First-principles data

- In4PAs3 in P-43m, +0.8% uniaxial strain along [111]: r2SCAN meta-GGA a-axis length 6.066 Å, volumetric mass density 5.320 g/cc, mean NN distance 2.604 Å, minimum first-shell coordination distance d_min of P 2.582 Å, longest P bond length in the first coordination shell 2.590 Å, strain averaged over the two transverse directions -0.178 %
- MoSeTe in P-6m2: PET-MAD-S 1.6+D3(BJ) (machine-learned potential) (remark: without LO-TO splitting) highest phonon wavenumber at q = 0 (without LO–TO splitting) 344 cm-1
- Ru2SrBaO6 in P4/mmm: LAK mean atomic volume 13 Å³ per atom
- rock-salt AgCl in Fm-3m: r2SCAN+D4 mean atomic volume 21 Å³ per atom; vs experimental value: volume 21.33 Å³/atom (diffraction)
- CuAu-ordered InGaP2 in P-4m2: DFT-LDA wavenumber of the lowest-lying optical phonon at the Brillouin zone centre (negative if imaginary) 77.51 cm-1
- Fe4YSr2O8 in Cmmm: r2SCAN meta-GGA maximum site-projected spin moment 3.850 μ_B
- MnCo3Fe4 in Im-3m: DFT (PBEsol) calculated band-gap energy 0.0 eV
- Cd2SSe in Cm, Cm order with 56% unlike pairs: revPBE+D3(BJ) formation enthalpy -0.6 eV atom⁻¹